[BEEF-vdW] α-quartz-type AsGaO₄ [P3₁21, no. 152]: unit-cell parameter a = 5.118 Å, unit-cell edge length c = 11.673 Å [observed: a = 5 Å (low quartz type)]
[HSE06+D3] bixbyite-type S₃Tm₂: unit-cell parameter a = 12.339 Å [observed: a = 12.489 Å (diffraction)]
[RPBE] beta-Bi₂Mo₂O₉: unit-cell parameter a = 12.401 Å, b lattice parameter = 11.224 Å, unit-cell edge length c = 17.639 Å, ∠(a, c) = 134.70 degrees
[revTPSS] hcp Ho [P63/mmc]: unit-cell parameter a = 3.549 Å, unit-cell edge length c = 5.513 Å [observed: a = 3.578, c = 5.618 Å (α, hP2, 298 K)]
[vdW-DF-cx] K3Mo10O30 [C2/m]: unit-cell parameter a = 18.437 Å, b lattice parameter = 7.553 Å, unit-cell edge length c = 9.976 Å, ∠(a, c) = 118.36 degrees
[BEEF-vdW] beta-GaLiO₂: unit-cell parameter a = 5.477 Å, b lattice parameter = 6.441 Å, unit-cell edge length c = 5.108 Å [observed: a = 5.402, b = 6.372, c = 5.007 Å (orthorhombic wurtzite-like, 300 K, Pna21 setting, on the paper's own axes)]
[RPBE] pyrite-type MnTe₂ [Pa3̄, no. 205]: unit-cell parameter a = 6.970 Å [observed: a = 6.95 Å (C2 (pyrite type), diffraction)]
[r2SCAN meta-GGA] CrCl3 [C2/m]: unit-cell parameter a = 6.015 Å, b lattice parameter = 10.416 Å, unit-cell edge length c = 6.359 Å, ∠(a, c) = 107.76 degrees [observed: a = 5.959, b = 10.321, c = 6.114 Å (monoclinic layered, 298 K, single crystal diffraction, on the paper's own axes)]
[SCAN] YbCl2 [Pbca]: unit-cell parameter a = 6.635 Å, b lattice parameter = 13.084 Å, unit-cell edge length c = 6.861 Å [observed: a = 6.7, b = 13.18, c = 6.96 Å (diffraction, on the paper's own axes)]
[HSE06 hybrid DFT] WB4 [P63/mmc]: unit-cell parameter a = 2.941 Å, unit-cell edge length c = 10.927 Å
[rVV10] Ba₂O₁₈Te₃V₄ [C2/c, no. 15]: unit-cell parameter a = 20.150 Å, b lattice parameter = 5.601 Å, unit-cell edge length c = 14.836 Å, ∠(a, c) = 98.98 degrees
[r2SCAN+rVV10] PRe₂ [Pnma, no. 62]: unit-cell parameter a = 5.521 Å, b lattice parameter = 2.938 Å, unit-cell edge length c = 10.026 Å [observed: a = 5.54, b = 2.939, c = 10.04 Å (diffraction, on the paper's own axes)]
[SCAN] chalcopyrite InLiTe₂ [I4̄2d, no. 122]: unit-cell parameter a = 6.477 Å, unit-cell edge length c = 12.656 Å [observed: a = 6.398, c = 12.46 Å]
[DFT (PBE)] BaTm2ZnO5 [Pnma]: unit-cell parameter a = 12.271 Å, b lattice parameter = 5.687 Å, unit-cell edge length c = 7.052 Å [observed: a = 12.255, b = 5.678, c = 7.019 Å (diffraction, on the paper's own axes)]
[MS2] F₆Rb₂Zr [P3̄m1, no. 164]: unit-cell parameter a = 6.139 Å, unit-cell edge length c = 4.789 Å [observed: a = 6.16, c = 4.82 Å (X-ray diffraction)]
[r2SCAN meta-GGA] KPb2Cl5 [P21/c] (remark: it relaxed far from the starting structure): unit-cell parameter a = 8.860 Å, b lattice parameter = 7.987 Å, unit-cell edge length c = 12.566 Å, ∠(a, c) = 90.03 degrees
[vdW-DF3-opt2] AlGeNd [I4₁md, no. 109]: unit-cell parameter a = 4.238 Å, unit-cell edge length c = 14.689 Å [observed: a = 4.231, c = 14.636 Å (tetragonal LaPtSi type, 173 K, single crystal x-ray diffraction)]
[HSE06 hybrid DFT] wulfenite (PbMoO4) [I41/a]: unit-cell parameter a = 5.468 Å, unit-cell edge length c = 12.167 Å [observed: a = 5.42, c = 12.1 Å (wulfenite)]
[HSEsol] 3C-CSi: unit-cell parameter a = 4.334 Å [observed: a = 4.37 Å (zincblende)]
[DFT (PBEsol)] CsCu₂I₃ [Cmcm, no. 63]: unit-cell parameter a = 10.013 Å, b lattice parameter = 13.108 Å, unit-cell edge length c = 6.122 Å [observed: a = 10.548, b = 13.172, c = 6.097 Å (diffraction, on the paper's own axes)]
[r2SCAN+rVV10] Ag₂KS₃Sb [P1̄, no. 2]: unit-cell parameter a = 6.717 Å, b lattice parameter = 9.344 Å, unit-cell edge length c = 10.838 Å, lattice angle α = 90.40 degrees, ∠(a, c) = 93.34 degrees, lattice angle γ = 90.88 degrees
[HSE06 hybrid DFT] half-Heusler HfPtSn: unit-cell parameter a = 6.324 Å [observed: a = 6.31 Å (diffraction)]
[r2SCAN meta-GGA] pyrite-type PtSb2 [Pa-3]: unit-cell parameter a = 6.504 Å [observed: a = 6.44 Å]
[HSEsol] AlAs: unit-cell parameter a = 5.652 Å [observed: a = 5.663 Å (zincblende)]